PET-OMat-S (machine-learned potential) predicts that rhombohedral InBP2 in R3m has an average volume per atom of 18 Å^3/atom.
SevenNet-0 (machine-learned potential) predicts that rhombohedral bismuth(10-11) surface (7.5 Å film) has a surface energy γ of 0.2 J/m². When Bi (phase not stated) is measured, the mean surface energy is 0.5 J/m² (513 K).
PW91 predicts that trigonal AuFeTe2(10-10) surface in P-3m1 (3.6 Å film) (remark: doubtful) has an electronic DOS in a window of about ±0.2 eV centered on the Fermi energy of 1.543 states/eV per atom.
PBE+D3(BJ) gives a 2D form of monoclinic NbSnS2Se2 in Cm (1 layer) an electronic DOS in a window of about ±0.2 eV centered on the Fermi energy of 0.436 states/eV per atom.
r2SCAN gives a neutral P-site vacancy (next to 3 Ga and 1 In) in trigonal In2GaP2As in P3m1 (24-atom cell, from the pure elements) a defect formation enthalpy ΔHf of 2.9 eV.
rSCAN gives orthorhombic Si3CSn2(010) surface in Imm2 (5.9 Å film) an electronic DOS in a window of about ±0.2 eV centered on the Fermi energy of 0.716 states/eV per atom.
HSE06@PBE predicts that a Hg dopant on a Mg site (site 2 of 2) in hexagonal magnesium sulphide in P63mc (1 in 16) has a calculated width of the largest electronic gap close to EF of 3.777 eV and a calculated energy separation between the highest filled and lowest empty states of 3.777 eV.
rVV10 gives monoclinic Bi3SbTe6 in Cm (remark: doubtful: it includes the strain energy of another functional's geometry) an enthalpy of formation of -0.2 eV per atom.
PBEsol predicts that rhombohedral CdNiSe2 in R3m (remark: doubtful: it includes the strain energy of another functional's geometry) has an enthalpy of formation of -0.2 eV per atom.
PBEsol gives orthorhombic FeCoB in Ima2 a calculated band gap Eg of 0.0 eV.
HSE06@PBE predicts that trigonal GaAlAsSb(11-20) surface in P3m1 (8.3 Å film) has a calculated band gap Eg of 1.5 eV.
WC gives dhcp cobalt an electronic DOS in a window of about ±0.4 eV centered on the Fermi energy of 1.008 states/eV per atom, a spin polarization near EF of -55.63 % and a maximum spin magnetic moment on a single atom of 1.616 μ_B. In experiments on Co (phase not stated), the ordered moment is 1.71 μB (for Co, net of 3d and 4s parts, neutron diffraction).
PBE+D3(BJ) gives the (100) surface of InGaN2 in Pmn21 (5.1 Å film) (remark: doubtful: it includes the strain energy of another functional's geometry) a surface energy γ of 1.7 J/m².
PBE gives a neutral O vacancy (next to 2 Ir) in WIrO6 in P4/mmm (32-atom cell, from the pure elements) a defect formation enthalpy ΔHf of 2.4 eV.
r2SCAN predicts that the (11-20) surface of GaAl2Sb3 in P3m1 (4.3 Å film) has a ⟨dNN⟩ of 2.613 Å, a separation of the film's two opposite outermost atomic planes of 2.746 Å and a shortest nearest-neighbor distance of 2.604 Å.
PBE gives CuAg3SO in R3m an average volume per atom of 21 Å^3/atom.
PBEsol+D3(BJ) gives spinel cadmium indate in Fd-3m an enthalpy of formation of -1.6 eV per atom.
LDA predicts that a Bi dopant on a Te site (site 2 of 2) in trigonal Zr2SSe2Te in P3m1 (1 in 8) (remark: doubtful: it includes the strain energy of another functional's geometry) has an energy of substitution of 0.9 eV.
rev-vdW-DF2 predicts that a 2D form of orthorhombic SnGeS2 in Pmc21 (3 layers) has a ⟨dNN⟩ of 2.507 Å, an out-of-plane distance between the outermost atoms of 13.68 Å and an average interlayer spacing of 5.447 Å.
PBE predicts that the (100) surface of WGeSi in I4mm (6.6 Å film) has a workfunction of 4.8 eV.
r2SCAN predicts that the (100) surface of La2Rh2Cd in P4/mbm (7.6 Å film) (remark: doubtful: it includes the strain energy of another functional's geometry) has a surface energy γ of 1.0 J/m².
LDA gives tetragonal silicon diselenide(110) surface in I-42d (8.5 Å film) an ionization energy of 6.3 eV.
PBEsol gives a S dopant on an As site (next to 1 Ga and 3 In) in CuPt-type InGaAs2 (1 in 14) a lattice constant a of 4.158 Å, a unit-cell edge length c of 20.45 Å, a ⟨d⟩ from the doped site to its 4 NNs of 2.572 Å and an atomic volume change ΔΩ/Ω0 of 0.099 %.
PBEsol predicts that an As dopant on a C site in monoclinic BaNCSCl in P21/m (25% As) has a lattice constant a of 5.987 Å, a cell parameter along the b axis of 4.613 Å, a unit-cell edge length c of 8.592 Å, a d_avg (doped site to nearest atom) of 1.697 Å and an atomic volume change ΔΩ/Ω0 of 2.828 %.
r2SCAN predicts that BaSrSbVO6 in Pm (remark: doubtful: it includes the strain energy of another functional's geometry) has an enthalpy of formation of -2.5 eV per atom.
PBEsol predicts that orthorhombic zirconium ruthenium phosphide(001) surface in Pnma (14.6 Å film) has a calculated band gap Eg of 0.0 eV. As measured, bulk ZrRuP (Pnma) has a band gap of 0 eV (a metal, no gap).
PBE gives a (11-20) thin film of LuScSbBi (about 9 Å thick) a workfunction of 4.0 eV.
HSE06 predicts that neutral interstitial Hf in tetragonal Hf3ZrO8 in P-42m (24-atom cell) has a calculated width of the largest electronic gap close to EF of 3.039 eV and a calculated energy separation between the highest filled and lowest empty states of 1.660 eV.
RPBE gives L10 AgAu in P4/mmm an average volume per atom of 19 Å^3/atom.
PBE predicts that rhombohedral Sn2CGe(11-20) surface in R3m (3.9 Å film) has a conduction band minimum below the vacuum level of 3.9 eV.
PBE predicts that tetragonal potassium hexafluorobismuthate in P42/mcm has an enthalpy of formation of -2.2 eV per atom.
r2SCAN gives a neutral Rh-site vacancy in tetragonal RhAl2 in P4/mmm (24-atom cell, Al-rich) a defect formation enthalpy ΔHf of 0.8 eV.